Q: What does DFT-r2SCAN give for GeSiC (P3m1, No. 156) (-3% uniaxial strain along [0001])?
A: The lattice constant a is 3.384 Å, the lattice constant c is 8.413 Å, the density is 4.487 g/cm³, the mean distance to the nearest neighbour is 1.956 Å, the shortest distance from Ge to its first shell of neighbours is 1.955 Å and the longest distance from Ge to its first shell of neighbours is 2.049 Å.

Task: estimate the HSE06+D3 result for oxovanadium(V) phosphate (P4/nmm, No. 129).
Answer: lattice constant a 6.154 Å, density 3.266 g/cm³ and mean distance to the nearest neighbour 1.537 Å

Q: What does DFT-r2SCAN give for Ba2GeSe4 (Ama2)?
A: The volume is 33 Å³ per atom.
Measurements on Ba2GeSe4 (P21/m) find a volume of 30.72 Å³/atom (diffraction).

Task: estimate the OFR2 result for Ta3NbV2C6 (P4mm, No. 99).
Answer: density of states within about 0.4 eV of the Fermi level 0.463 states/eV per atom